Calculated properties

Task: estimate the HSE06@PBE result for the (11-20) surface of SnGeSTe in R3m (6.2 Å film).
Answer: ionization energy 4.69 eV

Task: estimate the DFT (PBE) result for germanium-I (111) (6.7-Å-thick slab passivated with hydrogen).
Answer: ionization energy 4.68 eV

Task: estimate the PBE+D3(BJ) result for Ga2GeO7Si (010) in Cm, #8 (12.2 Å thick layer).
Answer: ionization energy 7.38 eV

Task: estimate the TPSS result for GeO4Sn (010) in Cmmm, #65 (13.3 Å thick layer).
Answer: ionization energy 7.44 eV

Task: estimate the HSE06 hybrid DFT result for a freestanding sheet of S4SnZr in P2/m, #10 (1 ML).
Answer: ionization energy 7.18 eV

Task: estimate the DFT-LDA result for a (110)-oriented surface of SiO2 (silica) in I-4, #82 (18.5 Å thick layer).
Answer: ionization energy 8.07 eV
As measured, SiO2 (amorphous) has an ionisation energy of 9.4 eV.

Q: What does DFT (PBE) give for CGeSn2 (11-20) in R3m, #160 (5.9 Å thick layer)?
A: The ionization energy is 4.21 eV.

Q: What does DFT (PBEsol) give for ferroelectric lithium tantalate (11-20) in R3c, #161 (10.3 Å thick layer)?
A: The ionization energy is 6.84 eV.

Task: estimate the HSE06@PBE result for GeN4Si2 (010) in P21/m, #11 (7.4 Å thick layer).
Answer: ionization energy 6.65 eV

Task: estimate the r2SCAN meta-GGA result for a slab model of the (110) surface of InAs (indium arsenide) (roughly 11 angstroms thick).
Answer: ionization energy 5.09 eV

Task: estimate the DFT (PBEsol) result for AlAs4Ga4P (100) in I-4m2, #119 (6.0 Å thick layer).
Answer: ionization energy 5.13 eV

Q: What does r2SCAN+D3(BJ) give for a freestanding sheet of GaInSe2 in Cm, #8 (1 ML) (remark: doubtful)?
A: The ionization energy is 5.51 eV.

Q: What does HSE06@PBE give for PdPtS2Se2 (001) in P21/c, #14 (8.4 Å thick layer)?
A: The ionization energy is 5.25 eV.

Q: What does HSE06 hybrid DFT give for Cd2ClP (11-20) in P3m1, #156 (8.6 Å thick layer)?
A: The ionization energy is 5.73 eV.

Q: What does DFT (PBE) give for beta-tin nitride (0001) (6.9 Å thick layer)?
A: The ionization energy is 5.31 eV.
In experiments on Sn3N4 (Fd-3m), the ionisation energy is 5.9 eV (film).

Q: What does DFT (PBEsol) give for cubic aluminum nitride (110) in F-43m, #216 (7.7 Å thick layer)?
A: The ionization energy is 5.54 eV.
Experiment gives AlN (P63mc) an ionisation energy of 9.5 eV (air-exposed epitaxial film, unchanged after sputter and anneal, synchrotron ARUPS).

Q: What does DFT (PBEsol) give for the (100) surface of PtGeSe in Pca21 (9.0 Å film)?
A: The ionization energy is 4.79 eV.

Q: What does DFT (PBE) give for MgAgAs-type GePtTi (110) (10.6 Å thick layer)?
A: The ionization energy is 4.28 eV.

Q: What does DFT (PBE) give for a slab model of the (110) surface of ZnO (zinc oxide) (around 10 angstroms thick, outermost zinc swapped out for cadmium)?
A: The ionization energy is 5.28 eV.

Q: What does DFT-LDA give for a sheet of Ga3Te2Se?
A: The ionization energy is 5.24 eV.

Q: What does DFT (PBE) give for cryolite-type Cl6Na3Sc (010) (3.6 Å thick layer)?
A: The ionization energy is 6.72 eV.

Q: What does PBE+D3(BJ) give for a freestanding sheet of BiSSbTe2 in R3m, #160 (1 ML) (remark: doubtful)?
A: The ionization energy is 6.03 eV.

Task: estimate the DFT (PBEsol) result for the (11-20) surface of In3NP2 in P3m1 (3.9 Å film).
Answer: ionization energy 5.50 eV

Task: estimate the DFT-LDA result for a freestanding sheet of BiSbSeTe2 in C2/m, #12 (1 ML).
Answer: ionization energy 5.37 eV

Q: What does PBE+D3(BJ) give for SSeSr2 (110) in P4/mmm, #123 (6.2 Å thick layer)?
A: The ionization energy is 4.56 eV.

Task: estimate the r2SCAN+D3(BJ) result for hexagonal FH4N (10-10) (7.5 Å thick layer).
Answer: ionization energy 7.07 eV

Q: What does DFT (PBE) give for the (11-20) surface of InGaNAs in P3m1 (7.4 Å film)?
A: The ionization energy is 4.69 eV.

Q: What does DFT (PBEsol) give for SbTe (10-10) in P-3m1, #164 (5.0 Å thick layer)?
A: The ionization energy is 4.60 eV.

Task: estimate the DFT-LDA result for the (111) surface of PbF2 in Fm-3m (3.5 Å film).
Answer: ionization energy 7.25 eV

Task: estimate the PBE+D3(BJ) result for a freestanding sheet of GeP12Si6Sn5 (remark: doubtful).
Answer: ionization energy 5.54 eV

Q: What does PBE+D3 give for the (11-20) surface of In3Ga2P3As2 in R3m (4.1 Å film)?
A: The ionization energy is 5.42 eV.

Q: What does HSE06@PBE give for the (11-20) surface of CuPt-ordered InAlP2 in R3m (6.1 Å film)?
A: The ionization energy is 5.89 eV.